DFT results

rigid-ion Morse (force field) gives Si2GeO6 (C222) (+2% biaxial strain in the (100) plane, other dimensions held) an energy relative to the unstrained cell of 10.56 meV/atom and a mean in-plane stress, positive in tension of 5.498 GPa. PET-OMAD-S (machine-learned potential) predicts that hexagonal HfZrN2 (P-6m2) (ε_[1-100] = +1%, uniaxial) has a volume of 11.6 Å³ per atom. PET-OMat-S (machine-learned potential) gives trigonal Si2GeSn (P3m1) (ε_biax = -4.5% in the (0001) plane) an energy relative to the unstrained cell of 9.548 meV/atom and a mean in-plane stress, positive in tension of -2.376 GPa. HSE06@PBE predicts that trigonal selenium (P3_221) (ε_[11-20] = -0.75%, uniaxial) has a calculated smallest direct gap of 1.679 eV. In experiments on unstrained Se (P3221), the smallest direct gap is 1.95 eV (at an unstated temperature).